First-principles data

WC gives AgNi4Sn (F-43m) a density of states within about 0.4 eV of the Fermi energy of 1.106 states/eV per atom. r²SCAN gives the La-Ni-Zn compound La$_2$NiZn (Amm2) (+3% biaxial strain in (001), no Poisson relaxation) (remark: without LO-TO splitting) a highest phonon wavenumber at q = 0 (without LO–TO splitting) of 156 cm-1. r²SCAN gives ordered Hf$_{0.5}$Zr$_{0.5}$O$_2$ (I$\bar{4}$m2) (biaxially strained by +0.75% in the (001) plane) an atomic volume of 14.2 Å^3/atom. HISS gives ZnPtSi$_4$N$_4$ (P4$_2$/mcm) (remark: without LO-TO splitting) a highest phonon wavenumber at q = 0 (without LO–TO splitting) of 1428 cm-1. PET-OMAD-S (machine-learned potential) gives ordered BaLaTe$_{1.5}$S$_{0.5}$ (Cm) a bulk modulus of 47 GPa. LDA gives kesterite SnCu$_2$BeSe$_4$ an atomic volume of 20.5 Å^3/atom. LDA gives WTiS$_2$Te$_2$ (P$\bar{6}$m2) (uniaxial strain ε = +1% along [11$\bar{2}$0]) a largest local magnetic moment (spin contribution) of 0.163 μ_B. r2SCAN0 gives BSi$_2$As (I$\bar{4}$2d) (under 1.5 GPa) a calculated lowest direct band-gap energy E$_{dir}$ of 1.374 eV. WC predicts that HgAu$_2$SiTe$_4$ (I$\bar{4}$2m) has an atomic volume of 31.3 Å^3/atom. PET-MAD-S 1.6 (machine-learned potential) predicts that Mg$_3$Cd$_2$HgTe$_6$ (magnesium cadmium mercury telluride) (P3m1) (remark: without LO-TO splitting) has a highest phonon wavenumber at q = 0 (without LO–TO splitting) of 281 cm-1. WC gives Fe3N2 (I4/mmm) (+1.5% uniaxial strain along [100]) (remark: not the ground state) a density of states within about 0.4 eV of the Fermi energy of 1.176 states/eV per atom and a largest local magnetic moment (spin contribution) of 2.423 μ_B. r2SCAN+D3(BJ) gives Y$_3$N$_2$ (yttrium nitride) (R$\bar{3}$m) a ΔH$_f$ of -1.58 eV per atom. vdW-DF3-opt1 predicts that body-centered tetragonal indium metal has an atomic volume of 26.2 Å^3/atom. Experiment gives it a volume of 26.02 Å³/atom (diffraction). HSE06 predicts that RuB2-type osmium diboride (under 3 GPa) has a density of states within about 0.2 eV of the Fermi energy of 0.132 states/eV per atom. r²SCAN gives HfAu$_3$S$_4$ (hafnium gold sulfide) (P$\bar{4}$3m) a density of states within about 0.2 eV of the Fermi energy of 0.875 states/eV per atom. SevenNet-l3i5 (machine-learned potential) gives CaInGeH (P3m1) (remark: doubtful: it relaxed to a cell whose proportions differ from the given one's by over 8%) a lowest optical phonon frequency at Γ (imaginary shown as negative) of 98.08 cm-1. GAM predicts that Sr$_2$CaZn$_2$P$_4$ (strontium calcium zinc phosphide) (C2/m) has an atomic volume of 22.4 Å^3/atom. HSE06 predicts that BiScS$_3$ (bismuth scandium sulfide) (P2$_1$/m) has a calculated band gap of 2.30 eV. PBEsol predicts that In2S2Te (I41md) has a Voigt–Reuss–Hill shear modulus of 10.59 GPa, a Young's modulus (Voigt–Reuss–Hill average) of 26.14 GPa, a C11 of 33.57 GPa, a C12 of 7.72 GPa, a C13 of 8.81 GPa and a C33 of 30.05 GPa. MS1 predicts that the Ta-Cu-Al compound TaCuAl (I4mm) has a density of states within about 0.2 eV of the Fermi energy of 0.401 states/eV per atom and an average v$_F$ of 5.321 10⁵ m/s. DSH predicts that Mg$_5$AsP$_7$ (Cm) has a calculated band gap of 0.96 eV. r²SCAN predicts that the Nb-Rh compound NbRh$_5$ (Cmmm) (biaxially strained by -1.2% in the (001) plane) has a lowest optical phonon frequency at Γ (imaginary shown as negative) of 144.9 cm-1. PBEsol gives Sc$_5$FeSe$_6$ (scandium iron selenide) (P$\bar{3}$1m) (keeping the Sc$_5$FeTe$_6$ lattice) a total magnetic moment per atom of 0.24 Bohr magnetons per atom. rVV10 predicts that Zr$_3$S$_2$Se$_4$ (P3m1) has an atomic volume of 25.0 Å^3/atom. AM05 predicts that the Zr-Ag-Cd compound Zr$_2$AgCd (P4/mmm) has a lowest optical phonon frequency at Γ (imaginary shown as negative) of 99.57 cm-1. HISS+SOC gives ScZrZn6 (P-6m2) (on the lattice of YZrZn6) a calculated band gap of 0.00 eV. HSE06 predicts that Ti3NbNi2 (Fmm2) has a calculated band gap of 0.00 eV. rVV10 predicts that ordered Sn$_2$Te$_2$Se$_{0.5}$S$_{0.5}$ (P2/m) has an atomic volume of 30.6 Å^3/atom. MACE-MPA-0+D3(BJ) (machine-learned potential) predicts that TiClI$_3$ (P6$_3$mc) (under 1.5 GPa) (remark: without LO-TO splitting) has a highest phonon wavenumber at q = 0 (without LO–TO splitting) of 449 cm-1. AM05 gives YN (P63/mmc) a ΔH$_f$ of -1.64 eV per atom. In experiments on YN (fcc, Fm-3m), the formation enthalpy is -71.5 kcal/mol (298 K). r²SCAN predicts that ordered RbNa$_{0.5}$Li$_{0.5}$Te (P$\bar{4}$m2) has a ΔH$_f$ of -1.23 eV per atom. MS-B86bl gives SrMg2SbBi (P3m1) a ΔH$_f$ of -0.68 eV per atom.